First-principles data

When Ge2Nb4GaSiSb4 [I-42m] is calculated with DFT-HSE06, the volume is 18.6 A^3/atom.
When hexagonal close-packed zinc (started as Cmcm) is calculated with DFT (LDA), the volume is 13.2 A^3/atom. In experiments on Zn (P63/mmc), the volume is 15.21 Å³/atom (diffraction).
When tetragonal Al2Pt [I4/mcm] is calculated with PET-OMat-S (machine-learned potential), the volume is 16.4 A^3/atom. Experimentally, Al2Pt (Fm-3m) has a volume of 17.20 Å³/atom (diffraction).
We ran DFT-HSE06 on Hf4LiCu [Cmmm] and found that its volume is 19.5 A^3/atom.
We ran DFT-r2SCAN on SiAsN [P213] and found that its volume is 12.1 A^3/atom.
When monoclinic Ti2Zr4B3C [C2] is calculated with DFT-PBEsol, the volume is 15.0 A^3/atom.
When monoclinic copper germanium sulfide is calculated with PET-OMat-S (machine-learned potential), the volume is 18.8 A^3/atom.
We ran DFT-HSE06 on Mo3WN2 [Pmm2] (-1% uniaxial strain along [001]) and found that its volume is 11.7 A^3/atom.